Experiment gives unstrained Nb3Ir (Pm-3n) a volume of 16.89 Å³/atom (diffraction). We ran MACE-MPA-0 (machine-learned potential) on A15 Nb3Ir (-2.4% biaxial strain parallel to (111)) and found that its volume is 17.0 Å³/atom. We ran optPBE-vdW on AgIn3As2Te2 (space group P-4m2, #115) and found that its volume is 32.7 Å³/atom. We ran r²SCAN+D3(BJ) on TiS2Br2 (space group C2/m, #12) and found that its volume is 23.9 Å³/atom. We ran DFT (PBEsol) on BaPtTeS6 (space group P312, #149) and found that its volume is 25.8 Å³/atom. We ran r2SCAN meta-GGA on Tl4Se5Te (space group I4/m) (at 1.5 GPa) and found that its volume is 27.1 Å³/atom. When ZnY2Pd3 (space group P4/mmm, #123) (-2% biaxial strain parallel to (001)) is calculated with DFT-LDA, the volume is 17.7 Å³/atom. Experimentally, RbNbO3 (P-1) has a volume of 17.24 Å³/atom (diffraction). We ran mBEEF on RbNbO3 (space group R3m, #160) and found that its volume is 14.3 Å³/atom. When ZrSeTe (space group P3m1, #156) is calculated with rev-vdW-DF2, the volume is 27.6 Å³/atom. When MgCd2Sn2S5 (space group R-3m) is calculated with DFT (PBEsol), the volume is 20.9 Å³/atom. When Sr12Si3GeO4 (space group Pm, #6) (uniaxially strained by -1.5% along [001]) is calculated with DFT (PBEsol), the volume is 24.7 Å³/atom. When HfW2Se8 (space group P-3m1, #164) is calculated with vdW-DF2, the volume is 32.6 Å³/atom. When Ag4Sn (space group C2/m, #12) is calculated with r²SCAN+SOC, the volume is 18.4 Å³/atom. When Ni3AlZn2Ga (space group C2/m, #12) (-0.8% biaxial strain parallel to (010)) is calculated with r2SCAN meta-GGA, the volume is 12.9 Å³/atom. When AgCu2SbSe4 (space group I-42m, #121) is calculated with HSE06 hybrid DFT, the volume is 24.5 Å³/atom. When Pb7S5Se2 (space group R-3m, #166) is calculated with SevenNet-l3i5 (machine-learned potential), the volume is 27.9 Å³/atom. We ran DFT (PBEsol) on CsCrTe2 (space group R3m, #160) (-0.5% biaxial strain parallel to (0001)) and found that its volume is 30.9 Å³/atom.